r²SCAN predicts that Y3MgZn4 (R-3m) (remark: metallic, and in good metals electrons carry most of the heat) has a bulk/shear modulus ratio of 1.75, a longitudinal speed of sound of 4.56 km s⁻¹, a speed of sound (transverse waves) of 2.60 km s⁻¹, an average sound speed v$_{avg}$ of 2.89 km s⁻¹, a Debye temperature of 310 K and a glass limit of κ$_{lat}$ of 0.71 W m⁻¹ K⁻¹.

r²SCAN+rVV10 predicts that Bi$_{2}$In$_{4}$Ba$_{3}$ (C2/m) (remark: metallic, and in good metals electrons carry most of the heat) has a bulk/shear modulus ratio of 1.86, a longitudinal speed of sound of 2.86 km s⁻¹, a speed of sound (transverse waves) of 1.60 km s⁻¹, an average sound speed v$_{avg}$ of 1.78 km s⁻¹, a Debye temperature of 162 K and a glass limit of κ$_{lat}$ of 0.32 W m⁻¹ K⁻¹.

r²SCAN gives TiNiAl5 (P4/mmm) (remark: metallic, and in good metals electrons carry most of the heat) a bulk/shear modulus ratio of 1.67, a longitudinal speed of sound of 7.57 km s⁻¹, a speed of sound (transverse waves) of 4.37 km s⁻¹, an average sound speed v$_{avg}$ of 4.85 km s⁻¹, a Debye temperature of 583 K and a glass limit of κ$_{lat}$ of 1.5 W m⁻¹ K⁻¹.

r²SCAN+rVV10 gives NbSrP (P4/nmm) (remark: metallic, and in good metals electrons carry most of the heat) a bulk/shear modulus ratio of 2.04, a longitudinal speed of sound of 4.14 km s⁻¹, a speed of sound (transverse waves) of 2.25 km s⁻¹, an average sound speed v$_{avg}$ of 2.51 km s⁻¹, a Debye temperature of 252 K and a glass limit of κ$_{lat}$ of 0.55 W m⁻¹ K⁻¹.

r²SCAN predicts that Pt$_{8}$MgCa$_{3}$ (R3m) (remark: metallic, and in good metals electrons carry most of the heat) has a bulk/shear modulus ratio of 2.40, a longitudinal speed of sound of 4.30 km s⁻¹, a speed of sound (transverse waves) of 2.22 km s⁻¹, an average sound speed v$_{avg}$ of 2.49 km s⁻¹, a Debye temperature of 281 K and a glass limit of κ$_{lat}$ of 0.70 W m⁻¹ K⁻¹.

r²SCAN+rVV10 predicts that In$_{3}$CuSb$_{2}$Te$_{2}$ (P$\bar{4}$m2) has a bulk/shear modulus ratio of 2.26, a longitudinal speed of sound of 3.64 km s⁻¹, a speed of sound (transverse waves) of 1.92 km s⁻¹, an average sound speed v$_{avg}$ of 2.15 km s⁻¹, a Debye temperature of 201 K and a glass limit of κ$_{lat}$ of 0.41 W m⁻¹ K⁻¹.

r²SCAN gives Al$_{2}$PtNiTi$_{2}$ (P$\bar{6}$m2) (remark: metallic, and in good metals electrons carry most of the heat) a bulk/shear modulus ratio of 2.67, a longitudinal speed of sound of 5.58 km s⁻¹, a speed of sound (transverse waves) of 2.79 km s⁻¹, an average sound speed v$_{avg}$ of 3.13 km s⁻¹, a Debye temperature of 381 K and a glass limit of κ$_{lat}$ of 1.0 W m⁻¹ K⁻¹.

r²SCAN gives Sn$_{3}$Mg$_{2}$Ca (Cmmm) (remark: metallic, and in good metals electrons carry most of the heat) a bulk/shear modulus ratio of 2.54, a longitudinal speed of sound of 3.80 km s⁻¹, a speed of sound (transverse waves) of 1.93 km s⁻¹, an average sound speed v$_{avg}$ of 2.17 km s⁻¹, a Debye temperature of 221 K and a glass limit of κ$_{lat}$ of 0.50 W m⁻¹ K⁻¹.

r²SCAN gives Sr4Rh3Zn (Pmm2) (remark: metallic, and in good metals electrons carry most of the heat) a bulk/shear modulus ratio of 2.13, a longitudinal speed of sound of 3.52 km s⁻¹, a speed of sound (transverse waves) of 1.89 km s⁻¹, an average sound speed v$_{avg}$ of 2.11 km s⁻¹, a Debye temperature of 207 K and a glass limit of κ$_{lat}$ of 0.44 W m⁻¹ K⁻¹.

r²SCAN predicts that Cu2ZnB2O6 (P21/c) has a bulk/shear modulus ratio of 2.00, a longitudinal speed of sound of 5.32 km s⁻¹, a speed of sound (transverse waves) of 2.92 km s⁻¹, an average sound speed v$_{avg}$ of 3.25 km s⁻¹, a Debye temperature of 447 K and a glass limit of κ$_{lat}$ of 1.3 W m⁻¹ K⁻¹.

r²SCAN predicts that Zr4IrCu3 (R-3m) (remark: metallic, and in good metals electrons carry most of the heat) has a bulk/shear modulus ratio of 3.65, a longitudinal speed of sound of 4.64 km s⁻¹, a speed of sound (transverse waves) of 2.08 km s⁻¹, an average sound speed v$_{avg}$ of 2.35 km s⁻¹, a Debye temperature of 269 K and a glass limit of κ$_{lat}$ of 0.73 W m⁻¹ K⁻¹.

r²SCAN+U gives Au$_{2}$NiGeO$_{4}$ (P2/m) a bulk/shear modulus ratio of 2.91, a longitudinal speed of sound of 4.98 km s⁻¹, a speed of sound (transverse waves) of 2.42 km s⁻¹, an average sound speed v$_{avg}$ of 2.72 km s⁻¹, a Debye temperature of 354 K and a glass limit of κ$_{lat}$ of 1.0 W m⁻¹ K⁻¹.

r²SCAN+U predicts that Fe$_{4}$LaSr$_{3}$O$_{12}$ (Im$\bar{3}$m) (remark: metallic, and in good metals electrons carry most of the heat) has a bulk/shear modulus ratio of 1.75, a longitudinal speed of sound of 7.22 km s⁻¹, a speed of sound (transverse waves) of 4.11 km s⁻¹, an average sound speed v$_{avg}$ of 4.57 km s⁻¹, a Debye temperature of 602 K and a glass limit of κ$_{lat}$ of 1.7 W m⁻¹ K⁻¹.

r²SCAN+rVV10 gives Sr5Bi2O2 (P4/mmm) a bulk/shear modulus ratio of 1.72, a longitudinal speed of sound of 3.84 km s⁻¹, a speed of sound (transverse waves) of 2.20 km s⁻¹, an average sound speed v$_{avg}$ of 2.44 km s⁻¹, a Debye temperature of 238 K and a glass limit of κ$_{lat}$ of 0.49 W m⁻¹ K⁻¹.

r²SCAN+rVV10 gives Bi$_{2}$AsSe (R$\bar{3}$m) (remark: metallic, and in good metals electrons carry most of the heat) a bulk/shear modulus ratio of 4.97, a longitudinal speed of sound of 3.13 km s⁻¹, a speed of sound (transverse waves) of 1.25 km s⁻¹, an average sound speed v$_{avg}$ of 1.41 km s⁻¹, a Debye temperature of 140 K and a glass limit of κ$_{lat}$ of 0.35 W m⁻¹ K⁻¹.

r²SCAN predicts that AlCrV$_{4}$ (C2/m) (remark: metallic, and in good metals electrons carry most of the heat) has a bulk/shear modulus ratio of 1.54, a longitudinal speed of sound of 6.22 km s⁻¹, a speed of sound (transverse waves) of 3.67 km s⁻¹, an average sound speed v$_{avg}$ of 4.07 km s⁻¹, a Debye temperature of 507 K and a glass limit of κ$_{lat}$ of 1.3 W m⁻¹ K⁻¹.

r²SCAN+rVV10 gives Rb$_{3}$OBr (Pm$\bar{3}$m) a bulk/shear modulus ratio of 1.73, a longitudinal speed of sound of 3.19 km s⁻¹, a speed of sound (transverse waves) of 1.82 km s⁻¹, an average sound speed v$_{avg}$ of 2.03 km s⁻¹, a Debye temperature of 190 K and a glass limit of κ$_{lat}$ of 0.38 W m⁻¹ K⁻¹.

r²SCAN+rVV10 gives Bi5Al3Cl12 (R-3c) a bulk/shear modulus ratio of 3.65, a longitudinal speed of sound of 2.52 km s⁻¹, a speed of sound (transverse waves) of 1.13 km s⁻¹, an average sound speed v$_{avg}$ of 1.27 km s⁻¹, a Debye temperature of 122 K and a glass limit of κ$_{lat}$ of 0.28 W m⁻¹ K⁻¹.

r²SCAN gives SrPtSn (Pnma) (remark: metallic, and in good metals electrons carry most of the heat) a bulk/shear modulus ratio of 2.52, a longitudinal speed of sound of 3.60 km s⁻¹, a speed of sound (transverse waves) of 1.83 km s⁻¹, an average sound speed v$_{avg}$ of 2.06 km s⁻¹, a Debye temperature of 211 K and a glass limit of κ$_{lat}$ of 0.48 W m⁻¹ K⁻¹.

r²SCAN+rVV10 gives CuLaBaTe$_{3}$ (Pnma) a bulk/shear modulus ratio of 1.91, a longitudinal speed of sound of 3.23 km s⁻¹, a speed of sound (transverse waves) of 1.79 km s⁻¹, an average sound speed v$_{avg}$ of 2.00 km s⁻¹, a Debye temperature of 185 K and a glass limit of κ$_{lat}$ of 0.37 W m⁻¹ K⁻¹.

r²SCAN gives SnRh$_{2}$LaP (P4/nmm) (remark: metallic, and in good metals electrons carry most of the heat) a bulk/shear modulus ratio of 2.84, a longitudinal speed of sound of 4.91 km s⁻¹, a speed of sound (transverse waves) of 2.40 km s⁻¹, an average sound speed v$_{avg}$ of 2.70 km s⁻¹, a Debye temperature of 301 K and a glass limit of κ$_{lat}$ of 0.76 W m⁻¹ K⁻¹.

r²SCAN gives NbAs (P6$_{3}$/mmc) (remark: metallic, and in good metals electrons carry most of the heat) a bulk/shear modulus ratio of 1.93, a longitudinal speed of sound of 5.95 km s⁻¹, a speed of sound (transverse waves) of 3.30 km s⁻¹, an average sound speed v$_{avg}$ of 3.67 km s⁻¹, a Debye temperature of 421 K and a glass limit of κ$_{lat}$ of 1.0 W m⁻¹ K⁻¹. Experiment gives NbAs (Weyl semimetal phase, I41md) a Debye temperature of 450 K (single crystal, calorimetric, thermal relaxation calorimetry).

r²SCAN predicts that Co$_{6}$ZrSc$_{5}$ (Cmmm) (remark: metallic, and in good metals electrons carry most of the heat) has a bulk/shear modulus ratio of 1.58, a longitudinal speed of sound of 5.80 km s⁻¹, a speed of sound (transverse waves) of 3.40 km s⁻¹, an average sound speed v$_{avg}$ of 3.77 km s⁻¹, a Debye temperature of 449 K and a glass limit of κ$_{lat}$ of 1.1 W m⁻¹ K⁻¹.

r²SCAN gives RhNaGeO$_{4}$ (Imma) a bulk/shear modulus ratio of 2.43, a longitudinal speed of sound of 6.61 km s⁻¹, a speed of sound (transverse waves) of 3.41 km s⁻¹, an average sound speed v$_{avg}$ of 3.81 km s⁻¹, a Debye temperature of 507 K and a glass limit of κ$_{lat}$ of 1.5 W m⁻¹ K⁻¹.